Computed values

1. Hg1 Pb1 S1 Se1 (#123): MACE-MPA-0 (machine-learned potential) V/N 26 Å³ per atom
2. Hf2 N6 Nb3 Ti1 (#156), +1.5% uniaxial strain along [11-20]: PET-OMAD-S (machine-learned potential) V/N 11 Å³ per atom
3. Sn2GePb (P3m1): PET-OMAD-S (machine-learned potential) V/N 33 Å³ per atom
4. Ge3 Ni3 Pt1 Si1 (#6): PBE V/N 14 Å³ per atom
5. hcp Pt (#194): rSCAN V/N 15 Å³ per atom [measured: Pt (Fm-3m): volume = 15.09 Å³/atom (diffraction)]
6. Pb1 S2 Ta1 (#194): PBEsol V/N 21 Å³ per atom
7. C2 Ge2 Si3 Zr1 (#160), at 10 GPa: PBE V/N 14 Å³ per atom
8. CdMgSSe (P3m1): PBE V/N 26 Å³ per atom
9. K1 Na1 Sn7 (#156): PBE V/N 31 Å³ per atom
10. As1 Na3 Se4 (#114), +1.5% biaxial strain in the (001) plane: PBEsol V/N 25 Å³ per atom
11. N4 Pb1 Si2 (#6): PBE V/N 13 Å³ per atom
12. Ag1 Fe1 Sb1 Sn1 (#31): PBE V/N 20 Å³ per atom
13. beta-Sn (I41/amd): GFN1-xTB (tight binding) V/N 22 Å³ per atom [measured: volume = 27.06 Å³/atom (298 K, diffraction)]
14. Ge1 Se1 (#216): LDA V/N 29 Å³ per atom [measured: Ge1 Se1 (Pnma): volume = 22.91 Å³/atom (diffraction)]
15. CeSi (Pnma), -1% uniaxial strain along [010]: CHGNet 0.3.0 (machine-learned potential) V/N 23 Å³ per atom [measured: unstrained CeSi (Pnma): volume = 24.42 Å³/atom (diffraction)]
16. Ge2 Mo1 Nb1 Si2 (#6): PET-OMat-S (machine-learned potential) V/N 16 Å³ per atom
17. Hf8 O13 (#148): PBE V/N 14 Å³ per atom
18. Cd2SeTe (P3m1), -1.6% biaxial strain in the (0001) plane: PBE+D3 V/N 32 Å³ per atom
19. tiemannite (HgSe): PET-MAD-S 1.6 (machine-learned potential) V/N 30 Å³ per atom [measured: volume = 28.15 Å³/atom (diffraction)]
20. GdYN2 (P-6m2): PET-OMat-S (machine-learned potential) V/N 18 Å³ per atom
21. Co3 Ni1 Sb12 (#148): PBE V/N 24 Å³ per atom
22. Cu2 Mn1 (#62): SevenNet-0 (machine-learned potential) (remark: doubtful: it relaxed to a cell whose proportions differ from the given one's by over 8%) V/N 13 Å³ per atom
23. hexagonal ZnSe: PBE V/N 24 Å³ per atom [measured: volume = 22.39 Å³/atom (diffraction)]
24. Mn1 Te1 (#225), +1.5% biaxial strain in the (111) plane: SevenNet-0 (machine-learned potential) (remark: not the ground state) V/N 24 Å³ per atom [measured: unstrained Mn1 Te1 (P63/mmc): volume = 25.25 Å³/atom (diffraction)]